TaW6 [I4/mmm] by rVV10 (remark: doubtful) → density of states N(E) averaged over approximately E_F ± 0.2 eV 0.353 states/eV per atom
tetragonal KTlTeCl6 [P42/mmc, tetragonal] by PET-OMat-S (machine-learned potential) → mean atomic volume 31 Å³ per atom
rhombohedral KNaI2 [R-3m, rhombohedral], (0001) in-plane biaxial strain of +3% by GGA-PBEsol → strain energy 3.640 meV per atom, mean in-plane normal stress in the tension-positive convention 0.547 GPa
cotunnite-type CaH2 [Pnma], +4.5% shear strain between [001] and [100] by vdW-DF-C09 → strain energy 2.871 meV per atom, shear stress τ 1.778 GPa
orthorhombic Ga3PAs2 [Imm2, orthorhombic] by revPBE → mean atomic volume 23 Å³ per atom
tetragonal CsSn2Br5 [I4/mcm, tetragonal] by GGA-PBE → computed bandgap 2.4 eV [experiment: optical gap = 3.3 eV (powder, diffuse reflectance)]
monoclinic Ga4Al4N5P3 [Pm, monoclinic], uniaxial strain ∥ [001]: -2.25% by MACE-MPA-0 (machine-learned potential) → strain energy 3.629 meV per atom, applied uniaxial stress (σ > 0 for tension) -3.656 GPa
trigonal InGa2BN4 [P3m1, trigonal] by GGA-PBE → harmonic average of the effective mass of holes over crystal directions 0.462 m₀
MgCd2Se3 [P63mc] by HSE06@PBE → computed bandgap 1.8 eV
tetragonal CoRuSi2 [P4/mmm, tetragonal] by GGA-PBE (remark: doubtful: it includes the strain energy of another functional's geometry) → formation energy -0.5 eV/atom
orthorhombic Hf3SiO8 [Immm, orthorhombic], uniaxial strain ∥ [010]: -1.6% by GGA-PBE → mean atomic volume 11 Å³ per atom
trigonal Hg6SSe5 [P3m1, trigonal] by Stillinger-Weber (force field) → mean atomic volume 28 Å³ per atom
monoclinic zinc selenate [P2/c, monoclinic] by GGA-PBE → mean atomic volume 11 Å³ per atom
monoclinic lanthanum pentaphosphide [P21/m, monoclinic], (001) in-plane biaxial strain of -1.5% by GGA-PBEsol (remark: doubtful: this method may have relaxed the cell to another structure than the given one) → strain energy 4.561 meV per atom, mean in-plane normal stress in the tension-positive convention -2.502 GPa
rhombohedral CdZnO2 [R3m, rhombohedral] by GGA-PBE → mean atomic volume 14 Å³ per atom
zinc-blende indium phosphide, (110) in-plane biaxial strain of +1.2% by LDA → strain energy 3.012 meV per atom, mean in-plane normal stress in the tension-positive convention 1.618 GPa
YCd4PO4 [P4/mmm], +2.4% biaxial strain in the (001) plane by GGA-PBE → strain energy 11.33 meV per atom, mean in-plane normal stress in the tension-positive convention 4.252 GPa
orthorhombic SnSi3O8 [Pmmm, orthorhombic] by MACE-MPA-0 (machine-learned potential) → lowest zone-centre optic mode frequency (negative when imaginary) 141.7 cm^-1
rhombohedral Zn2SeTe [R3m, rhombohedral], uniaxial strain ∥ [0001]: +1% by PBE0@PBE → computed bandgap 2.1 eV [experiment: unstrained ZnSe0.5Te0.5 (alloy, F-43m): band gap = 2.12 eV]
monoclinic Cr2Br5 [C2/c, monoclinic] by r²SCAN → total magnetic moment per atom 1.0 μB/atom
cubic ZrO2 [Fm-3m] by GGA-PBE → G_VRH 102.8 GPa, Young's modulus (Voigt–Reuss–Hill average) 269.4 GPa, C44 60.15 GPa, transverse sound velocity v_t of the polycrystalline aggregate 4.104 km s⁻¹, θ_D from the mean sound velocity 611.3 K [experiment: Young's modulus = 210 GPa (cubic), C44 = 60 GPa (cubic, single crystal); ZrO2 (monoclinic, P21/c): shear modulus = 97 GPa (polycrystal, extrapolated to zero porosity); ZrO2 (phase not stated): transverse speed of sound = 3660 m/s (ceramic, sample density 5.70 g/cm3)]
wurtzite gallium antimonide [P63mc, hexagonal] by PBE0 → computed min. direct gap 1.426 eV [experiment: GaSb (P63mc): band gap = 0.84 eV (nanostructure, monochromated valence EELS onset)]
orthorhombic BaSrHfZrO6 [Pmmm, orthorhombic], +1% strain along [001], no Poisson relaxation by LDA → m_e* 0.47 m₀
tetragonal Pb2RuNbO6 [P4/mmm, tetragonal] by GGA-PBEsol → total magnetic moment per atom 0.1 μB/atom